Simulation summary

| crystal | space group | case | theory | remark | top optical phonon [cm⁻¹] | expt. |
|---|---|---|---|---|---|---|
| W2SiGe | No. 65 | - | PET-OMat-S (machine-learned potential) | without LO-TO splitting | 369 | - |
| CuAgIn2S4 (copper silver indium sulfide) | No. 82 | - | GGA-PBEsol | without LO-TO splitting | 315 | - |
| MgPtH4 (magnesium platinum hydride) | No. 71 | - | GGA-PBEsol | without LO-TO splitting | 2089 | - |
| Ge2SSe3 | No. 8 | -3.6% (001) biaxial strain | SevenNet-l3i5+D3(BJ) (machine-learned potential) | without LO-TO splitting | 402 | - |
| intermetallic Pt2AuAl | No. 123 | cell parameters taken from Pt2CuAl | HSE | without LO-TO splitting | 257 | - |
| KRhS2 (potassium rhodium sulfide) | No. 164 | - | r²SCAN | without LO-TO splitting | 327 | - |
| CsK2Ag3Sb2 (cesium potassium silver antimonide) | No. 166 | - | PET-OMat-S+D3(BJ) (machine-learned potential) | without LO-TO splitting | 199 | - |
| intermetallic Pt4Pd3Al | No. 139 | - | GGA-PBEsol | without LO-TO splitting | 260 | - |
| intermetallic Zr2Co3Al | No. 166 | - | r²SCAN | without LO-TO splitting | 429 | - |
| zinc-blende AlAs | F-43m | at 4.5 GPa | GGA-PBEsol | without LO-TO splitting | 377 | AlAs (zinc blende, F-43m) at ambient pressure: highest zone-centre phonon = 363 cm⁻¹ (Raman) |
| TlAlCl2F4 | No. 12 | cell parameters taken from TlGaCl2F4 | GGA-PBEsol | without LO-TO splitting | 618 | - |
| Mn2GeS4 | No. 121 | cell parameters taken from Mn2GeSe4 | GGA-PBEsol | without LO-TO splitting | 336 | - |
| CsRbAu2O4 (cesium rubidium gold oxide) | No. 38 | 1 GPa | GGA-PBEsol | without LO-TO splitting | 605 | - |
| Ta4W | R-3m | -4.5% uniaxial strain along [11-20] | MACE-MPA-0 (machine-learned potential) | without LO-TO splitting | 164 | - |
| intermetallic Pt2PdCu3 | No. 123 | - | MACE-MPA-0 (machine-learned potential) | without LO-TO splitting | 207 | - |
| HfTiSn2C4 (hafnium titanium tin carbide) | No. 156 | -2% (11-20) biaxial strain | GGA-PBEsol | without LO-TO splitting | 748 | - |
| CsNaSn2O3 | C2 | - | r²SCAN | without LO-TO splitting | 670 | - |
| Li3Ga | Fm-3m | -2.4% biaxial strain in the (110) plane | PET-OMat-S (machine-learned potential) | without LO-TO splitting | 411 | - |
| Ca2BiTaO6 (calcium bismuth tantalum oxide) | No. 148 | - | r2SCAN+D3(BJ)-ATM | without LO-TO splitting | 763 | - |
| Cu2CaGeTe4 | No. 121 | - | PET-OMat-S+D3(BJ) (machine-learned potential) | without LO-TO splitting | 233 | - |
| intermetallic MgTi5 | No. 187 | 15 GPa | r²SCAN | without LO-TO splitting | 341 | - |
| Ba2CaLaSb2 | P-4m2 | on the lattice of Ba2CaScSb2 | r²SCAN | without LO-TO splitting | 169 | - |
| BaZnS2O8 | No. 148 | - | GGA-PBEsol | without LO-TO splitting | 1133 | - |
| C2HgN2Te2 | No. 14 | - | PET-MAD-S 1.6+D3(BJ) (machine-learned potential) | doubtful: it relaxed to a cell whose proportions differ from the given one's by over 8%; without LO-TO splitting | 2163 | - |
| NaCrTiS4 (sodium chromium titanium sulfide) | No. 8 | 2.5 GPa | GGA-PBEsol | without LO-TO splitting | 412 | - |
| intermetallic CrRh | No. 51 | - | GGA-PBEsol | without LO-TO splitting | 264 | - |
| intermetallic CoNi3Ag2 | No. 10 | cell parameters taken from CoNi3Cu2 | GGA-PBEsol | without LO-TO splitting | 370 | - |
| CsBaP (cesium barium phosphide) | No. 129 | - | PET-OMat-S+D3(BJ) (machine-learned potential) | without LO-TO splitting | 194 | - |
| intermetallic Ag2Cu | No. 129 | - | PET-MAD-S 1.6 (machine-learned potential) | without LO-TO splitting | 206 | - |
| NiAs-type ScTe | - | - | optB88-vdW | without LO-TO splitting | 201 | - |
| HgZnSeS | Cc | - | MACE-MPA-0 (machine-learned potential) | without LO-TO splitting | 269 | - |
| ZnHgSe2 (zinc mercury selenide) | No. 8 | - | MACE-MPA-0 (machine-learned potential) | without LO-TO splitting | 192 | - |